Calculated properties

With HISS+SOC, we obtain for the Ag-Rh compound Ag3Rh (space group P63/mmc) a density of states within about 0.2 eV of the Fermi energy of 0.269 states/eV per atom. Calculations on CuGa2AsSe2 (space group I-4m2) (fixed CuGa2AsTe2 cell) with HISS yield a calculated minimum direct band gap of 0.681 eV. With r2SCAN meta-GGA, we obtain for HfMoSi2C4 (space group P3m1) a formation energy from the elements of 0.00 eV per atom. With DFT-LDA, we obtain for Y2OS2 (space group Ibam) (remark: doubtful: it includes the strain energy of another functional's geometry) a formation energy from the elements of -2.86 eV per atom. With rVV10, we obtain for BiSbTe3 (space group P2/m) (at p = 1.5 GPa) (remark: doubtful: the gap is so narrow that the bands may be crossed or inverted) a calculated bandgap energy of 0.05 eV. With PET-OMat-S (machine-learned potential), we obtain for In2NAs (space group P3m1) a volume of 22.3 Å³ per atom. With PET-OMAD-S+D3(BJ) (machine-learned potential), we obtain for GeS2 (space group Ibam) (remark: doubtful: it relaxed to a cell whose proportions differ from the given one's by over 8%) a lowest optical phonon frequency at Γ (imaginary shown as negative) of 67.60 1/cm. Calculations on the tantalum tungsten nitride TaW2N3 (space group Cm) with HISS+SOC yield a calculated bandgap energy of 0.00 eV. Calculations on Ga2AlTe3 (space group C2/m) (+1.2% uniaxial strain along [010]) with PET-OMat-S+D3(BJ) (machine-learned potential) (remark: without LO-TO splitting) yield a highest Γ-point phonon frequency of 369 1/cm. With r2SCAN meta-GGA, we obtain for Cd6Te4SSe (space group Cm) a volume of 32.3 Å³ per atom. With MACE-MPA-0 (machine-learned potential), we obtain for the indium gallium aluminum phosphide InGaAlP3 (space group P3m1) (remark: without LO-TO splitting) a highest Γ-point phonon frequency of 425 1/cm. Calculations on monoclinic copper germanium sulphide ((010) plane strained biaxially by +0.5%) with r2SCAN meta-GGA yield an a of 6.455 Å, a b-axis lattice constant of 11.17 Å, a unit cell dimension c of 6.476 Å, a density ρ of 4.453 g/cm^3, a mean nearest-neighbour (NN) spacing of 2.251 Å and a distance from sulfur to the closest atom in its first coordination shell of 2.213 Å. When Cu2GeS3 (Cc) is measured, a = 6.44, b = 11.32, c = 6.43 Å (on the paper's own axes). When unstrained Cu2GeS3 (Cc) is measured, the density is 4.36 g/cm³. With r2SCAN meta-GGA, we obtain for tantalum digermanide (TaGe2) (space group I4/mmm) a (ρλ)_ab of 12.35 10⁻¹⁶ Ω m² and a c-axis resistivity–mean free path product of 18.15 10⁻¹⁶ Ω m². With LAK, we obtain for the Nb-Pd compound NbPd2 (space group Immm) ((100) plane strained biaxially by -2%) a density of states within about 0.2 eV of the Fermi energy of 0.565 states/eV per atom and a Fermi velocity averaged over the Fermi surface of 5.453 10⁵ m/s. With r2SCAN meta-GGA, we obtain for the La-Ta-Ir compound LaTa2Ir2 (space group I4/mmm) a c-axis resistivity–mean free path product of 20.06 10⁻¹⁶ Ω m². With LDA+SOC, we obtain for the Ba-Ca-Mg compound BaCa2Mg (space group Fm-3m) a formation energy from the elements of -0.01 eV per atom.